We ran DFT (LDA) on BeCdSeTe [P3m1] and found that its enthalpy of formation is -0.21 eV/atom.
We ran DFT-PBEsol on CaMn2O6Sr [Fm-3m] (remark: not the ground state) and found that its enthalpy of formation is -2.34 eV/atom.
We ran SCAN on IrNi3Si8 [Cmmm] (remark: doubtful: it includes the strain energy of another functional's geometry) and found that its enthalpy of formation is -0.41 eV/atom.
We ran MACE-MPA-0 (machine-learned potential) on Cr5N6Ta [C2/m] and found that its enthalpy of formation is -0.56 eV/atom.
When rocksalt silicon carbide [Fm-3m] is calculated with DFT-PBEsol (remark: doubtful: it includes the strain energy of another functional's geometry), the enthalpy of formation is 0.39 eV/atom. When SiC (cubic, F-43m) is measured, the formation enthalpy is -65 kJ/mol.
We ran DFT-r2SCAN on Ge4Ni2PdRu [Pm] (remark: doubtful: it includes the strain energy of another functional's geometry) and found that its enthalpy of formation is -0.30 eV/atom.
When Cu6MoS8Sn [Pm] is calculated with PET-MAD-S 1.6 (machine-learned potential), the enthalpy of formation is -0.47 eV/atom.
When AlBi2Ga [Pmc2_1] is calculated with MACE-MPA-0 (machine-learned potential), the enthalpy of formation is 0.04 eV/atom.
We ran DFT (LDA) on N5Zr8 [P-4m2] (remark: doubtful: it includes the strain energy of another functional's geometry) and found that its enthalpy of formation is -1.71 eV/atom.
We ran DFT-PBE on PbGeZrTiO6 [Pmm2] (remark: doubtful: it includes the strain energy of another functional's geometry) and found that its enthalpy of formation is -2.31 eV/atom.
When ZrTaCN [R3m] is calculated with DFT-PBE, the enthalpy of formation is -1.13 eV/atom.
We ran DFT-r2SCAN on O6Si2Ti [C222] (remark: doubtful: it includes the strain energy of another functional's geometry) and found that its enthalpy of formation is -3.08 eV/atom.
When CdPbSe2 [P4mm] is calculated with r2SCAN+rVV10, the enthalpy of formation is -0.42 eV/atom.
We ran DFT-r2SCAN on BeSiN2 (beryllium silicon nitride) [P-6m2] (remark: doubtful: it includes the strain energy of another functional's geometry) and found that its enthalpy of formation is -0.27 eV/atom.
We ran MACE-MPA-0 (machine-learned potential) on Hf3O8Sn [Pm-3m] and found that its enthalpy of formation is -3.13 eV/atom.
When TaW3 [Cmmm] is calculated with DFT (LDA), the enthalpy of formation is -0.06 eV/atom.
When AlAuLa2Se5 [P3m1] is calculated with DFT-PBEsol (remark: doubtful: it includes the strain energy of another functional's geometry), the enthalpy of formation is -1.09 eV/atom.
We ran DFT-PBEsol on AgBaMgN [F-43m] and found that its enthalpy of formation is 0.40 eV/atom.
We ran DFT-r2SCAN on B2 ruthenium aluminide and found that its enthalpy of formation is -0.72 eV/atom. Experiment gives RuAl (Pm-3m) a formation enthalpy of -124.1 kJ/mol (powder, direct synthesis calorimetry).
When BaH2 (barium hydride) [P6_3/mmc] is calculated with DFT-PBEsol, the enthalpy of formation is -0.52 eV/atom. In experiments on BaH2 (distorted PbCl2 type, Pnma), the formation enthalpy is -40.9 kcal/mol.
When CoCuGa2 [Pmn2_1] is calculated with DFT-PBE, the enthalpy of formation is -0.12 eV/atom.
We ran PBE+D3(BJ) on GaNaSSe [R3m] and found that its enthalpy of formation is -0.16 eV/atom.
We ran SCAN on Al6TaW [C2/m] (remark: doubtful: it includes the strain energy of another functional's geometry) and found that its enthalpy of formation is -0.23 eV/atom.
We ran DFT-PBEsol on C3Ge2Si5 [R3m] and found that its enthalpy of formation is 0.24 eV/atom.
We ran MACE-MPA-0 (machine-learned potential) on As2Li5NTi [P4/mmm] and found that its enthalpy of formation is -0.68 eV/atom.
We ran DFT-PBEsol on Au2P2Pb [Cmcm] (remark: doubtful: it includes the strain energy of another functional's geometry) and found that its enthalpy of formation is -0.14 eV/atom.
We ran PET-MAD-S 1.6 (machine-learned potential) on Cu2FN [P-4m2] and found that its enthalpy of formation is -0.23 eV/atom.
When GeSiTi2V2 [P4mm] is calculated with DFT-r2SCAN, the enthalpy of formation is -0.68 eV/atom.
When Ge2NbTa2V [P3m1] is calculated with PET-OMat-S (machine-learned potential), the enthalpy of formation is 0.09 eV/atom.
When LaSc2S4I [P4/mmm] is calculated with DFT-PBE (remark: doubtful: it includes the strain energy of another functional's geometry), the enthalpy of formation is -1.79 eV/atom.
We ran DFT-PBE on AgSbTe2 [P42/mmc] and found that its enthalpy of formation is 0.04 eV/atom. In the lab, AgSbTe2 (Fm-3m) shows a formation enthalpy of -44.5 kJ/mol (298 K, EMF).
When Al2In2N3P [Pm] is calculated with PBE+D3(BJ) (remark: doubtful: it includes the strain energy of another functional's geometry), the enthalpy of formation is -0.31 eV/atom.